DFT results

We ran r2SCAN+rVV10 on hexagonal gold molybdenum sulfide AuMo3S6 [P-6m2] and found that its bulk modulus is 66 GPa.
We ran DFT-r2SCAN on rhombohedral cobalt aluminum oxide CoAlO3 [R-3] and found that its bulk modulus is 263 GPa.
When tetragonal gadolinium rhodium tin boride GdRh6SnB2 [P4/mmm] is calculated with DFT-r2SCAN, the bulk modulus is 205 GPa.
When CsGaTi2O6 [Immm] is calculated with r2SCAN+rVV10, the bulk modulus is 83 GPa.
We ran DFT-r2SCAN on MoCr3Si8 [P4/mmm] and found that its bulk modulus is 213 GPa.
We ran DFT-r2SCAN on PdAu2In3 [Cmcm] and found that its bulk modulus is 87 GPa.
When Sr2Cu2PdO4Cl2 [I4/mmm] is calculated with r2SCAN+rVV10, the bulk modulus is 66 GPa.
When tetragonal intermetallic Pt5Sn2 [P4/mmm] is calculated with DFT-PBE, the bulk modulus is 172 GPa.
When monoclinic ZnTa2O6 (zinc tantalate) [P2_1/c] (NM calculation) is calculated with DFT-r2SCAN, the bulk modulus is 179 GPa.
When hexagonal ScS (scandium monosulphide) [P6_3/mmc] is calculated with DFT-PBE, the bulk modulus is 100 GPa.
When RbMn2AlO6 [C2/m] is calculated with r2SCAN+rVV10, the bulk modulus is 76 GPa.
When hexagonal intermetallic TmPtTl [P-62m] is calculated with DFT-PBE, the bulk modulus is 98 GPa.
We ran DFT-PBE on γ-dimagnesium silicate and found that its bulk modulus is 172 GPa. In the lab, it shows a bulk modulus of 185 GPa (ultrasonics).
When triclinic LiBrF4 [P-1] is calculated with DFT-r2SCAN, the bulk modulus is 9 GPa.
When orthorhombic KGaF4 (potassium tetrafluorogallate) [Cmcm] is calculated with DFT-r2SCAN, the bulk modulus is 54 GPa.
We ran DFT-r2SCAN on Rb2NaIrBr6 [Fm-3m] (no spin) and found that its bulk modulus is 22 GPa.